Simulation summary

Calculations on MoZrSeTe₃ (P3m1, trigonal) with r²SCAN+rVV10 yield an atomic volume of 27.0 Å3/atom. With PET-OMat-S (machine-learned potential), we obtain for Co₃Ni₃GeSi₅ (Pmm2, orthorhombic) (biaxial ε_∥ = -1%, (001) plane) an atomic volume of 11.6 Å3/atom. Calculations on the W-Fe-Ni compound WFeNi₆ (P4/mmm, tetragonal) with r2SCAN meta-GGA yield an atomic volume of 11.2 Å3/atom. Calculations on Hf2AuAl (I4/mmm) with DFT-LDA yield an atomic volume of 17.9 Å3/atom. Calculations on Hf2RhZn3 (P4mm) with PET-MAD-S 1.6 (machine-learned potential) yield an atomic volume of 16.4 Å3/atom. With r2SCAN meta-GGA, we obtain for NiZnCl6 (R-3) an atomic volume of 20.2 Å3/atom. With rev-vdW-DF2, we obtain for Te3As4 (R-3m) an atomic volume of 26.0 Å3/atom. Calculations on C8H26Ga2N4 (P-1) with r²SCAN+D3(BJ) (remark: doubtful: the cell isn't fully relaxed) yield an atomic volume of 8.3 Å3/atom. Experimentally, it has a volume of 9.65 Å³/atom (213 K, diffraction). With r2SCAN meta-GGA, we obtain for B19 TiPt (Pmma) (-1% biaxial strain in the (100) plane) an atomic volume of 15.3 Å3/atom. As measured, unstrained TiPt (Pm-3m) has a volume of 16.26 Å³/atom (diffraction). Calculations on titanium vanadium carbide (Ti₂V₂C₃) (R3m, rhombohedral) with DFT (PBEsol) yield an atomic volume of 10.4 Å3/atom. Calculations on AsTe (Fm-3m) with OFR2 yield an atomic volume of 25.1 Å3/atom. With MACE-MPA-0 (machine-learned potential), we obtain for phi-AgIn₂ (I4/mcm, tetragonal) (+1.5% [110] uniaxial strain) an atomic volume of 23.4 Å3/atom. As measured, unstrained AgIn2 (I4/mcm) has a volume of 22.17 Å³/atom (diffraction). With r2SCAN meta-GGA, we obtain for cadmium zinc sulfide (Cd₃ZnS₄) (R3̄m, rhombohedral) (at 12 gigapascals) an atomic volume of 17.3 Å3/atom. Calculations on niobium carbide (NbC) (P6̄m2, hexagonal) with DFT (PBEsol) yield an atomic volume of 11.3 Å3/atom. In the lab, NbC (Fm-3m) shows a volume of 11.16 Å³/atom (diffraction). Calculations on SnCl₃Br (Pmn2₁, orthorhombic) with MACE-MPA-0+D3(BJ) (machine-learned potential) yield an atomic volume of 35.1 Å3/atom. With DFT (PBEsol), we obtain for the Nb-Cu-Ni-In compound Nb₈CuNi₃In₁₂ (R3̄m, rhombohedral) an atomic volume of 17.9 Å3/atom.